PBEsol predicts that Zr5TiN6 (P-6m2) has a 300 K lattice-scattering resistivity in the basal plane of 27.30 μΩ·cm, a c-axis resistivity due to electron-phonon scattering at 300 K of 8.751 μΩ·cm, an EPC constant λ of 0.339 and an electron mean free path λ (300 K) of 9.564 nm.

HISS gives CuGa3As2Te2 (P-4m2) (-0.5% biaxial strain in the (110) plane) a calculated band gap of 1.32 eV.

AM05 gives RhNiAs (F-43m) a volume of 14.2 Å³ per atom. Experimentally, RhNiAs (P4/nmm) has a volume of 12.93 Å³/atom (diffraction).

PBEsol gives AgCuGa (Cc) a volume of 14.4 Å³ per atom.

PET-MAD-S 1.6 (machine-learned potential) gives ScAu4Sn (F-43m) a ΔH_f of -0.25 eV/atom.

HSE06 gives BaMg2O3 (Immm) a ΔH_f of -2.67 eV/atom.

rVV10 gives InSeI (C2/m) (remark: doubtful: it relaxed to a cell whose proportions differ from the given one's by over 8%) a lowest zone-center optical phonon frequency (negative if imaginary) of 25.02 1/cm.

HSE03 gives Cu2ZnSnSe3S (Cm) a calculated band gap of 0.61 eV. As measured, Cu2ZnSn(S0.25Se0.75)4 (alloy, kesterite, I-4) has an optical gap of 1.1 eV (film, solar cell absorber, S/(S+Se) ratio by EDS, external quantum efficiency).

HSE06 predicts that TiRh2Ga (I4/mmm) has a N(E) within ~0.2 eV of E_F of 0.222 states/eV per atom, a Fermi velocity averaged over the Fermi surface of 7.559 10⁵ m/s, an arithmetic mean of the Voigt and Reuss shear moduli of 104.8 GPa, a Young's modulus (Voigt–Reuss–Hill average) of 271.9 GPa, a C11 of 328.2 GPa and a C12 of 164.5 GPa.

MACE-MPA-0 (machine-learned potential) predicts that Hg3Ga3Sb2AsTe3 (Cm) has a compression modulus of 40 GPa.

HSE06 gives VRh2Ir (P4/mmm) a calculated band gap of 0.00 eV.

r2SCAN gives AuAsTe4 (C2/m) a lowest zone-center optical phonon frequency (negative if imaginary) of 12.74 1/cm.

AK13 predicts that silica (SiO2) (P6322) (under +3.38% shear between [11-20] and [1-100]) has a calculated band gap of 8.35 eV. Experimentally, unstrained SiO2 (phase not stated) has a band gap of 9.0 eV (300 K).

HSE06 predicts that Hg2Pb5S4Se3 (R3m) has a calculated lowest direct bandgap of 1.135 eV and a harmonic mean of the directional hole effective masses of 0.658 m₀.

HSE06 gives Mo2Ru3Ag3 (Amm2) a N(E) within ~0.2 eV of E_F of 0.475 states/eV per atom.

PBEsol gives Sr2CaSnTeSe3 (Pm) a static dielectric constant ε_0 of 23.9.